crystal; symmetry; system; functional; remark; result; experiment
tetragonal CSi9; #119; Mg_Si (site 1 of 5), site fraction 1/45; DFT (PBE); doubtful: the average over energy may be far from the value at the Fermi level itself, and can even change the other way; DOS within ~0.4 eV of EF 0.087 states/eV per atom; -
Sb4SeTe5; C2/m; sheet, 2 layers; r2SCAN+D3(BJ); -; calculated bandgap energy 0.5 eV; -
rhombohedral Au6Cu; #166; -; DFT (PBE); -; E_f 0.0 eV per atom; -
Li3In2; R-3m; -; PET-MAD-S 1.6 (machine-learned potential); -; V/N 19 Å³/atom; volume 19.18 Å³/atom (diffraction)
orthorhombic NiSb2; #58; -; AM05; -; DOS within ~0.4 eV of EF 0.442 states/eV per atom; -
HfSi2N4; R3m; -; PET-OMAD-S (machine-learned potential); -; V/N 10 Å³/atom; -
cubic Fe; #227; (001)-oriented surface, 4.4 Å thick film; DFT (PBE); -; "average nearest-neighbor distance ⟨dNN⟩ 2.341 Å; z_max − z_min of the slab's atomic positions 3.347 Å; separation of the closest pair of atoms 2.202 Å"; -
CrFe2; -; thin (10-10)-oriented layer, around 10 Å thick, {211} surface in the parent cubic setting; DFT (PBEsol); -; "lattice parameter a 2.401 Å; b 3.958 Å; average nearest-neighbor distance ⟨dNN⟩ 2.360 Å; geometric thickness (center to center of the outermost atoms) 8.962 Å"; -
trigonal Co2Ag; #164; Au_Co, 25% Au doping; RPBE; -; "DOS within ~0.4 eV of EF 0.967 states/eV per atom; near-EF spin polarization -69.42 %; net spin magnetization integrated over the cell 5.351 μB; largest local magnetic moment (spin contribution) 1.887 μB"; -
orthorhombic Hf2ZrVTiN5; #44; -; DFT (PBEsol); -; total magnetic moment per atom 0.1 μ_B/atom; -
orthorhombic BaBr2; #62; -; PBEsol+D3(BJ); doubtful: it includes the strain energy of another functional's geometry; E_f -2.7 eV per atom; formation enthalpy -755 kJ/mol (298 K)
TiNbNi2Al4; Pmm2; -; RPBE; -; V/N 15 Å³/atom; -
monoclinic Si5C4Ge; #8; Va_Si (q = 0) (next to 3 C), supercell of 30 atoms; LAK; -; DOS within ~0.4 eV of EF 0.046 states/eV per atom; -
cubic RhAl3; #221; -; DFT (PBE); -; "DOS within ~0.2 eV of EF 0.312 states/eV per atom; average Fermi velocity 6.139 10⁵ m/s"; -
rhombohedral KScSTe; #160; (11-20)-oriented surface, 4.1 Å thick film; DFT (PBEsol); -; VBM depth below vacuum 5.1 eV; -
TaSiC2; P3m1; neutral H interstitial, 36-atom cell, from the pure elements; AM05; doubtful: it includes the strain energy of another functional's geometry; defect formation enthalpy ΔHf 0.7 eV; -